{"formula": "NaCuTe", "sg": "P4/nmm", "xc": "HSE06", "computed band gap [eV]": 1.6}
{"formula": "HgCl2", "sg": "R-3m", "xc": "HSE06", "computed band gap [eV]": 3.3, "expt.": "HgCl2 (Pnma): band gap 4.4 eV"}
{"formula": "Ca₄Y₂NiPt", "sg": "Amm2", "xc": "r2SCAN", "computed band gap [eV]": 0.0}
{"formula": "CsPoF5", "sg": "P4mm", "xc": "PBEsol", "computed band gap [eV]": 3.6}
{"formula": "Sc₂BNH", "sg": "R-3m", "xc": "PBE", "computed band gap [eV]": 0.0}
{"formula": "NbCl2F2", "sg": "Immm", "xc": "r2SCAN+D4", "computed band gap [eV]": 2.0}
{"formula": "LiCdBSe₃", "sg": "Cc", "xc": "an optimally tuned hybrid with spin-orbit coupling", "computed band gap [eV]": 3.9}
{"formula": "Rb₂H(OH)", "sg": "Cm", "xc": "r2SCAN+rVV10", "computed band gap [eV]": 4.1}
{"formula": "delafossite AgScO₂", "sg": "R-3m", "xc": "GW (G₀W₀@r2SCAN)", "computed band gap [eV]": 3.7, "expt.": "optical gap 3.8 eV (powder, diffuse reflectance)"}
{"formula": "PbBrCl", "sg": "P4/nmm", "xc": "HSE06", "computed band gap [eV]": 4.2}
{"formula": "PbGeS₃", "sg": "P2₁", "xc": "DD-r2SCANH with spin-orbit coupling", "computed band gap [eV]": 2.9, "expt.": "PbGeS3 (monoclinic, P21/c): band gap 2.57 eV"}
{"formula": "CoSc(BO₃)₂", "sg": "R-3", "xc": "HSE06", "computed band gap [eV]": 4.1}